Compound  Space group  Case  Theory  Remark  Result  measured
monoclinic ScIrGa2  P2_1/m  -  r2SCAN  -  cell parameter a 4.203 Å; cell length c 5.251 Å  -
Na2InRhO4  P2/m  Tl substituting for In, 1 in 4  r2SCAN  -  cell parameter a 5.513 Å; length of lattice vector b 3.194 Å; cell length c 5.621 Å; average bond length at the dopant site (6 nearest neighbors) 2.270 Å; atomic volume change ΔΩ/Ω0 1.247 %  -
orthorhombic molybdenum diphosphide  Cmc2_1  -  r2SCAN  -  cell parameter a 3.160 Å; length of lattice vector b 11.20 Å; cell length c 5.004 Å  a = 3.145, b = 11.184, c = 4.984 Å (X-ray powder diffraction, on the paper's own axes)
CoFe3Ni8  Fmmm  -  r2SCAN  -  cell parameter a 4.951 Å; length of lattice vector b 7.074 Å; cell length c 14.89 Å; D_calc 8.867 g/cm3; avg. NN distance rNN 2.476 Å; Co–neighbour distance averaged over the 12 closest atoms 2.487 Å  -
monoclinic thallium molybdate  C2  point defect Pb_Tl (6-fold site), 1 out of 8  r2SCAN  -  cell parameter a 10.33 Å; length of lattice vector b 6.500 Å; cell length c 8.011 Å; average bond length at the dopant site (6 nearest neighbors) 2.711 Å; atomic volume change ΔΩ/Ω0 -1.508 %  -
plattnerite (lead dioxide)  -  point defect W_Pb, 1 out of 8  r2SCAN  -  cell parameter a 4.981 Å; cell length c 3.416 Å; average bond length at the dopant site (6 nearest neighbors) 1.941 Å; atomic volume change ΔΩ/Ω0 0.172 %  -
orthorhombic Sn2Ge3SiN8  Imm2  -  r2SCAN  -  cell parameter a 5.953 Å; length of lattice vector b 5.989 Å; cell length c 8.418 Å  -
Zr2Pt3Se10  P-3m1  -  r2SCAN+D3(BJ)  -  cell parameter a 3.738 Å; cell length c 28.34 Å  -
HfZr2NbN4  P4/mmm  Na substituting for Zr, 1 in 8  r2SCAN  -  cell parameter a 3.199 Å; cell length c 9.058 Å; average bond length at the dopant site (6 nearest neighbors) 2.299 Å; atomic volume change ΔΩ/Ω0 -0.388 %  -
Cs2AgNbS4  P-1  -  HSE06  -  cell parameter a 14.46 Å; length of lattice vector b 6.003 Å; cell length c 14.48 Å  -
B2 YZn  Pm-3m  Li substituting for Zn, 1 in 16  r2SCAN  -  cell parameter a 3.574 Å; average bond length at the dopant site (8 nearest neighbors) 3.154 Å; atomic volume change ΔΩ/Ω0 0.637 %  -
monoclinic In3PAs2  Pm  point defect Fe_In (site 3 of 6), doped with 16.7% iron  r2SCAN  -  cell parameter a 7.282 Å; length of lattice vector b 4.217 Å; cell length c 10.29 Å; average bond length at the dopant site (4 nearest neighbors) 2.429 Å; atomic volume change ΔΩ/Ω0 -4.334 %  -
cubic TmNi4Au  F-43m  point defect Li_Au, 1 out of 4  PBEsol  -  cell parameter a 6.835 Å; average bond length at the dopant site (16 nearest neighbors) 2.866 Å; atomic volume change ΔΩ/Ω0 -0.396 %  -
MgCd2HgTe4  Amm2  Zn substituting for Cd, 1 in 8  r2SCAN  -  cell parameter a 4.611 Å; length of lattice vector b 9.194 Å; cell length c 13.02 Å; average bond length at the dopant site (4 nearest neighbors) 2.676 Å; atomic volume change ΔΩ/Ω0 -1.288 %  -
orthorhombic Y2IrCoZn  Imm2  -  r2SCAN  -  cell parameter a 4.147 Å; length of lattice vector b 8.269 Å; cell length c 5.582 Å; D_calc 8.578 g/cm3; avg. NN distance rNN 2.592 Å; Co–neighbour distance averaged over the 10 closest atoms 2.829 Å  -
Fe-langasite Sr3Fe3Si2NbO14  -  -  r2SCAN  not the ground state  cell parameter a 8.317 Å; cell length c 5.141 Å  a = 8.256, c = 5.131 Å (295 K, X-ray powder diffraction)
monoclinic Cu2CrGaO4  C2/m  point defect Cd_Cu, 1 out of 8  r2SCAN  -  cell parameter a 5.127 Å; length of lattice vector b 2.977 Å; cell length c 11.62 Å; average bond length at the dopant site (2 nearest neighbors) 2.112 Å; atomic volume change ΔΩ/Ω0 2.101 %  -
zinc-blende aluminum nitride  -  -  PBEsol  -  cell parameter a 4.378 Å  a = 4.38 Å (zincblende, 298 K)
monoclinic InGa3N3As  Cm  point defect C_N (next to 3 Ga and 1 In), 1 out of 12  r2SCAN  -  cell parameter a 12.83 Å; length of lattice vector b 3.446 Å; cell length c 6.053 Å; average bond length at the dopant site (4 nearest neighbors) 2.061 Å; atomic volume change ΔΩ/Ω0 -0.016 %  -
2H-vanadium disulfide  P6_3/mmc  -  rev-vdW-DF2  -  cell parameter a 3.158 Å; cell length c 11.84 Å; D_calc 3.737 g/cm3; avg. NN distance rNN 2.350 Å; average spacing between neighboring layers 5.918 Å  -
monoclinic Fe2PtPd  P2/m  point defect Ga_Fe (site 1 of 3), 1 out of 16  PBEsol  -  cell parameter a 5.385 Å; length of lattice vector b 2.692 Å; cell length c 7.859 Å; average bond length at the dopant site (12 nearest neighbors) 2.691 Å; atomic volume change ΔΩ/Ω0 0.519 %  -
monoclinic Sn2SSe2Te  C2/m  -  r2SCAN  -  cell parameter a 13.24 Å; length of lattice vector b 7.802 Å; cell length c 7.741 Å  -
tetragonal Th2NBiO  I-4m2  point defect P_N, 1 out of 5  r2SCAN  -  cell parameter a 4.144 Å; cell length c 13.15 Å; average bond length at the dopant site (4 nearest neighbors) 2.659 Å; atomic volume change ΔΩ/Ω0 3.841 %  -
monoclinic Cd3HgZn4S8  Pm  -  r2SCAN  -  cell parameter a 6.915 Å; length of lattice vector b 3.967 Å; cell length c 13.28 Å  -